Computed values

Task: estimate the phonons alone in r2SCAN, at 300 K result for Zr6N [R-3].
Answer: mean free path of electrons at 300 K in r2SCAN 2.7 nm

Task: estimate the DFT (r2SCAN) result for Nb6SiC3 [P2_1/m].
Answer: bulk modulus 238 GPa

Q: What does r2SCAN+U give for BaMn2O4 [P2_1/m]?
A: The lowest optical vibration is 70 cm⁻¹.

Q: What does perturbation theory (r2SCAN) give for AgCdAlTe3 [I-42d] (temperature: 600, bands: hse06, carriers: electrons, doping: 19)?
A: The electronic permittivity, as AMSET was given it is 7.6.

Q: What does strained cells' stresses (r2SCAN) give for zinc blende beryllium polonide?
A: The longitudinal modulus, as AMSET was given it is 97 GPa.

Q: What does DFT (r2SCAN) give for the (12-2) surface of Ni6Zn5Al [P2/m] (no spin)?
A: The surface energy is 1.94 J/m².

Task: estimate the DFT (r2SCAN) result for Ga3AlP4 [I-42m].
Answer: shear modulus 56 GPa and Young's modulus 139 GPa

Q: What does DFT (r2SCAN) give for the (11-21) surface of TbPt2Cu3 [P6/mmm]?
A: The surface energy is 1.61 J/m².

Task: estimate the vdW-DF-cx result for SrZn2Sb2 [P-3m1].
Answer: volume 26.6 Å³ per atom
When it is measured, the volume is 27.06 Å³/atom (diffraction).

Q: What does Boltzmann transport with scattering in proportion to the density of states (r2SCAN's bands fitted to HSE06's, with spin-orbit coupling) give for AgZn2InSe4 [I-42m] (temperature: 900, bands: hse06, doping: 19)?
A: The Seebeck coefficient with 10¹⁹ electrons per cm³ at 900 K, with scattering in proportion to the density of states is -130 μV/K and the Seebeck coefficient with 10¹⁹ holes per cm³ at 900 K, with scattering in proportion to the density of states is 375 μV/K.

Q: What does DFT (r2SCAN) give for Cu2CdSiSe2S2 [C2]?
A: The electronic permittivity is 7.55, the lowest optical vibration at Γ is 54 cm⁻¹ and the highest vibration at Γ, with the longitudinal shift is 509 cm⁻¹.

Q: What does vdW-DF-cx give for Sc3Al [P63/mmc]?
A: The formation energy is -0.28 eV per atom.

Task: estimate the r2SCAN+U result for gamma-copper(II) pyrovanadate.
Answer: volume 12.2 Å³ per atom
Experimentally, it has a volume of 12.24 Å³/atom (diffraction).

Task: estimate the r2SCAN+rVV10 result for 2H-tungsten diselenide.
Answer: volume 20.7 Å³ per atom
In experiments on it, the volume is 20.26 Å³/atom (diffraction).

Task: estimate the hybrid DFT (HSE06) result for ordered CdSe0.25S0.75 [R3m].
Answer: lattice thermal conductivity along a at 300 K by the Boltzmann equation in HSE06 10.19 W/(m K), lattice thermal conductivity along b at 300 K by the Boltzmann equation in HSE06 10.19 W/(m K), lattice thermal conductivity along c at 300 K by the Boltzmann equation in HSE06 9.33 W/(m K), free path beyond which half of the heat is carried at 300 K by the Boltzmann equation in HSE06 215.9 nm, mean lattice thermal conductivity with one isotope of each element at 300 K by the Boltzmann equation in HSE06 10.18 W/(m K) and share of the heat-carrying phonons' scattering that is by four-phonon collisions in HSE06 at 300 K 31.7 %

Q: What does DFT (r2SCAN) give for Pr6Ni2N [P2_1/c] (remark: 4f moments left out)?
A: The magnetic moment is 0.00 μB per atom.

Task: estimate the DFT (r2SCAN) result for AcTiO3 [Pm-3m].
Answer: shear modulus 78 GPa and Young's modulus 205 GPa

Q: What does DFT (r2SCAN) give for DyVO4 (dysprosium vanadate) [I4_1/a]?
A: The shear modulus is 66 GPa and the Young's modulus is 175 GPa.

Q: What does DFT (r2SCAN) give for Sc2BC2 [I4/mmm]?
A: The calculated band gap is 0.00 eV.

Task: estimate the optB86b-vdW result for Rb2GeBr2F4 [I4/mmm].
Answer: magnetic moment 0.00 μB per atom

Q: What does hybrid DFT (HSE06) give for LiMgInO3 [Imm2]?
A: The calculated least direct gap is 4.52 eV.

Task: estimate the r2SCAN+rVV10 result for the (021) surface of K2Sn2S5 [C2/c].
Answer: surface energy 0.32 J/m²

Q: What does r2SCAN+U give for CaV2(AsO4)2F2 [C2]?
A: The free path beyond which half of the heat is carried at 300 K by the Boltzmann equation in r2SCAN+U is 13.6 nm and the share of the heat-carrying phonons' scattering that is by four-phonon collisions at 300 K by the Boltzmann equation in r2SCAN+U is 15.1 %.

Task: estimate the DFT (r2SCAN) result for the (110) surface of zirconium nickel tin half-Heusler (non-spin-polarized).
Answer: surface energy 2.03 J/m²